Computed values

Formula, Space group, System, Functional, Remark, Result, measured
AlB2P3, "Cmcm, #63", at 2 GPa, HSE06@PBE, -, calculated band gap 0.48 eV, -
ilmenite-type MnGeO3, R-3, -3.6% uniaxial strain along [0001], SevenNet-l3i5 (machine-learned potential), -, volume 10.7 Å³ per atom, unstrained MnGeO3 (Pbca): volume 12.07 Å³/atom (diffraction)
Pb2HfRuO6 (lead hafnium ruthenium oxide), "P4/mmm, #123", -, DFT (r2SCAN), -, net moment 0.22 μB per atom, -
SiMoN2F4, "Amm2, #38", on the lattice of GeMoN2F4, AM05, doubtful, mean electron mass 2.70 electron masses, -
Cd4SeS3, P-43m, -, DFT (PBEsol), -, lowest optical phonon at the zone centre (negative if imaginary) 48.81 cm⁻¹; birefringence (extraordinary less ordinary index) 0.000, -
Sr2ZrSnO6 (strontium zirconium tin oxide), "P4mm, #99", -, MACE-MPA-0 (machine-learned potential), -, energy of formation -2.85 eV per atom, -
NbMoO5 (niobium molybdenum oxide), "Amm2, #38", at 2 GPa, DFT (PBE), -, density of states within about 0.2 eV of the Fermi level 0.258 states/eV per atom; spin polarisation near the Fermi level 8.85 %; largest spin moment on one atom 0.307 μB, -
BiSbTe3, "C2, #5", -, DFT (r2SCAN), doubtful: it includes the strain energy of another functional's geometry, energy of formation -0.09 eV per atom, -